Simulation summary

With hybrid DFT (HSE06), we obtain for TiWCu in I4mm an E_f of 0.34 eV/atom.
With SG4, we obtain for As2BeMgP2Sn2 in P1, triclinic an E_f of -0.18 eV/atom.
Calculations on Ge2PtSiSr in I4mm, tetragonal with N12 yield an E_f of -0.62 eV/atom.
Calculations on NScTi in P-6m2, hexagonal with DFT (r2SCAN) yield an E_f of -1.29 eV/atom.
With r2SCAN+rVV10, we obtain for LaIr3Ge2 in P6/mmm an E_f of -0.75 eV/atom.
With DFT (LDA), we obtain for Mg6Ga3Si2Ge in C2 an E_f of -0.09 eV/atom.
Calculations on AlZn2Zr in P4/mmm, tetragonal with DFT (r2SCAN) yield an E_f of -0.19 eV/atom.
Calculations on B2GeSe4 in I422, tetragonal with PET-OMat-S (machine-learned potential) yield an E_f of -0.06 eV/atom.
With PET-OMAD-S (machine-learned potential), we obtain for MoRuW2 in Fm-3m, cubic an E_f of 0.16 eV/atom.
Calculations on Mg4PdAg2 in R-3m with SevenNet-0 (machine-learned potential) yield an E_f of -0.31 eV/atom.
With vdW-DF2, we obtain for NiPPd in P-62m, hexagonal an E_f of -0.07 eV/atom.
With DFT-PBEsol, we obtain for Al3Au2HfPtTi2 in Amm2, orthorhombic an E_f of -0.70 eV/atom.
With DFT (LDA), we obtain for Cs2SrMnI6 in Fm-3m (remark: doubtful: it includes the strain energy of another functional's geometry) an E_f of -1.44 eV/atom.
Calculations on CdPSb in P3m1, trigonal with rVV10 yield an E_f of 0.11 eV/atom.
With PET-OMat-S (machine-learned potential), we obtain for Au2In in Fd-3m an E_f of -0.09 eV/atom.
With DFT (LDA), we obtain for KSrP in R-3m (remark: doubtful: it includes the strain energy of another functional's geometry) an E_f of -0.67 eV/atom.
Calculations on NTiW in C2/m, monoclinic with BLYP (remark: doubtful: it includes the strain energy of another functional's geometry) yield an E_f of -0.62 eV/atom.
With AM05, we obtain for Cd2Hg4S3Se3 in P1, triclinic an E_f of -0.44 eV/atom.
With rev-vdW-DF2, we obtain for AgSTl in P4/nmm, tetragonal an E_f of -0.25 eV/atom. As measured, AgSTl (Pnma) has a formation enthalpy of -72.91 kJ/mol (298 K, EMF).
Calculations on InNTi2 in R-3m, rhombohedral with DFT (r2SCAN) yield an E_f of -1.18 eV/atom.
With rVV10, we obtain for ordered TiPtS1.5Se2.5 in Pm, monoclinic an E_f of -0.77 eV/atom.
Calculations on ordered Mg0.2Hg0.2Zn0.6S in R3m, rhombohedral with MACE-MPA-0 (machine-learned potential) yield an E_f of -0.78 eV/atom.
Calculations on Na2PtS2 in Immm, orthorhombic with hybrid DFT (HSE06) yield an E_f of -1.00 eV/atom.
Calculations on Cu2NiSr in R3m, rhombohedral with LAK (remark: doubtful: it includes the strain energy of another functional's geometry) yield an E_f of 0.01 eV/atom.
With hybrid DFT (HSE06), we obtain for BBa2ClO3 in P-3m1, trigonal an E_f of -2.90 eV/atom.
Calculations on V2WZr in Fm-3m, cubic with MACE-MPA-0 (machine-learned potential) yield an E_f of 0.12 eV/atom.
With r2SCAN+rVV10, we obtain for S2Sn2Te in C2/m, monoclinic an E_f of -0.41 eV/atom.
Calculations on GePtS2Se2 in Imm2 with DFT (r2SCAN) yield an E_f of -0.39 eV/atom.
With SevenNet-0 (machine-learned potential), we obtain for Au4Ba4BiSb3 in P-43m, cubic an E_f of -0.75 eV/atom.
Calculations on Cl2Cs2F4Se in I4/m, tetragonal with AM05 (remark: doubtful) yield an E_f of -1.90 eV/atom.
With DFT (r2SCAN), we obtain for CuMgP2Y in P3m1, trigonal an E_f of -1.07 eV/atom.
Calculations on InGa2Te2Se in Cm with MACE-MPA-0+D3(BJ) (machine-learned potential) yield an E_f of -0.34 eV/atom.